1. cubic gadolinium sesquioxide: BEEF-vdW formation energy -3.51 eV/atom; vs lab value: formation enthalpy -433.9 kcal/mol (298 K, combustion calorimetry)
2. β-NaFeO2-type lithium gallium diselenide: HSE06 lattice constant a 6.887 Å, lattice constant b 8.281 Å, lattice constant c 6.590 Å; vs lab value: a = 6.832, b = 8.237, c = 6.535 Å (diffraction, on the paper's own axes)
3. niobium iron antimonide half-Heusler: HSE06 spin moment of Nb 0.00 μB, spin moment of Fe 0.00 μB
4. CsGdHgSe3 in Cmcm: rVV10 (remark: in its own antiferromagnetic order) net magnetic moment 0.00 μB/atom
5. ZrB₁₂ (zirconium dodecaboride) in Fm3̄m: PBEsol, Reuss's bound at 300 K, on the crystal relaxed again in that bulk modulus 231 GPa; vs lab value: bulk modulus 234 GPa (from elastic constants measured at low temperature)
6. Mo3Sb7 in Im-3m: BLYP volume 24.1 Å³/atom
7. α-MnS in Fm-3m: vdW-DF3-opt2 lattice constant a 5.085 Å; vs lab value: a = 5.192 Å (NaCl type (B1), 130 K)
8. LiZnPO4 in Cc: LDA (remark: of the electrons alone, at long wavelengths) refractive index 1.66, birefringence 0.0128
9. ErAu₂ in I4/mmm: r2SCAN0 volume 20.0 Å³/atom; vs lab value: volume 19.94 Å³/atom (diffraction)
10. Bi₇O₅F₁₁ in C2: r2SCAN0 (remark: it relaxed far from the starting structure) volume 14.7 Å³/atom; vs lab value: volume 14.85 Å³/atom (293 K, diffraction)
11. pyrite cobalt disulphide: r2SCAN volume 14.1 Å³/atom; vs lab value: volume 14.16 Å³/atom (295 K, diffraction)
12. SrBi₂Nb₂O₉ (strontium bismuth niobium oxide) in Cmc2₁: PET-OMAD, harmonic, on a structure that the potential relaxed and DFT didn't (remark: without LO-TO splitting) highest zone-center phonon frequency 855 cm-1
13. YAG (yttrium aluminium garnet) in Ia3̄d: HSE06 calculated least direct gap 6.29 eV; vs lab value: band gap 6.6 eV (garnet)
14. cubic caesium silver bismuth chloride: BEEF-vdW formation energy -1.52 eV/atom
15. CaC2-type barium dioxide: HSE06+D3 static dielectric constant 13.6; vs lab value: static permittivity 10.7 (C11, at 2 MHz)
16. wolframite-type magnesium wolframate: r2SCAN0 formation energy -2.61 eV/atom; vs lab value: formation enthalpy -1518.3 kJ/mol (298 K, drop solution calorimetry)